Crystal & Symmetry & System & Functional & Formation enthalpy [eV atom⁻¹] & lab value \\
\hline
MnAl$_{2}$Te$_{4}$ & No. 82 & - & r²SCAN+rVV10 & -0.55 & - \\
Li$_{4}$NiFeO$_{6}$ & No. 5 & - & r²SCAN+U & -1.72 & - \\
CsRu$_{2}$Se$_{3}$ & No. 63 & - & r²SCANh & -0.65 & - \\
cubic double perovskite Ba$_{2}$ZnReO$_{6}$ & - & - & r2SCAN & -2.40 & - \\
TlZrF6 & R-3 & - & r2SCAN & -3.15 & - \\
TlScS$_{2}$ & No. 164 & - & HSE06 & -1.50 & - \\
ZnBe$_{2}$Pt$_{2}$S$_{5}$ & No. 44 & - & HSEsol & -0.90 & - \\
Cs$_{2}$KAu$_{3}$Bi$_{2}$ & No. 160 & - & r²SCAN+rVV10 & -0.43 & - \\
Lu$_{4}$In$_{2}$O$_{9}$ & No. 12 & - & HSE06 & -2.90 & - \\
TiCuAl & No. 74 & - & r2SCAN & -0.39 & - \\
Li$_{2}$CrO$_{3}$ & No. 15 & - & r²SCAN+U & -2.20 & - \\
CsCdBr$_{3}$ & No. 194 & - & HSEsol & -1.42 & formation enthalpy -743 kJ/mol, or -1.54 eV/atom (powder, 298.1 K, solution calorimetry) \\
LiOsO$_{2}$F$_{2}$ & No. 30 & - & r2SCAN & -1.94 & - \\
Na2Ti(BO3)2 & R-3m & - & r²SCAN+rVV10 & -2.71 & - \\
FeCl$_{2}$F & No. 5 & - & r²SCAN+U & -1.45 & - \\
CdI2-type GeI2 & P-3m1 & - & r2SCAN & -0.31 & formation enthalpy -92 kJ/mol (298 K) \\
RbFeTi$_{3}$O$_{8}$ & No. 8 & - & r²SCAN+U & -2.87 & - \\
NaNiF$_{4}$ & No. 36 & - & r2SCAN & -2.33 & - \\
PaRu$_{2}$OsB & No. 123 & - & r2SCAN & -0.56 & - \\
Fe$_{3}$Ni & No. 123 & - & r2SCAN & -0.04 & - \\
monoclinic Ag$_{2}$Te & - & - & HSE06 & -0.16 & formation enthalpy -36 kJ/mol (298.15 K) \\
BaAl$_{2}$O(BO$_{3}$)$_{2}$ & No. 8 & no spin & r2SCAN & -3.04 & - \\
S$_{2}$O$_{2}$Cl$_{5}$ & No. 1 & - & r²SCAN+D4 & -0.50 & - \\
BaCeN$_{2}$ & No. 194 & - & PBE & -1.04 & - \\
ScOI & No. 12 & - & r²SCAN+rVV10 & -2.84 & - \\
Fr$_{2}$KYCl$_{6}$ & No. 225 & - & r²SCAN+rVV10 & -2.53 & - \\
CePtBi & P63mc & - & r2SCAN & -1.03 & - \\
Na$_{2}$LiAgF$_{6}$ & No. 225 & - & r2SCAN & -2.24 & - \\
NaBeP & Pnma & - & r²SCAN+rVV10 & -0.46 & - \\
CuFeS$_{2}$ & No. 14 & - & r2SCAN & -0.51 & CuFeS2 (chalcopyrite, I-42d): formation enthalpy -194.9 kJ/mol (298.15 K) \\
AuAlTe$_{2}$ & No. 122 & - & r²SCAN+rVV10 & -0.30 & - \\
CaTiN$_{2}$ & No. 59 & - & r2SCAN & -1.64 & - \\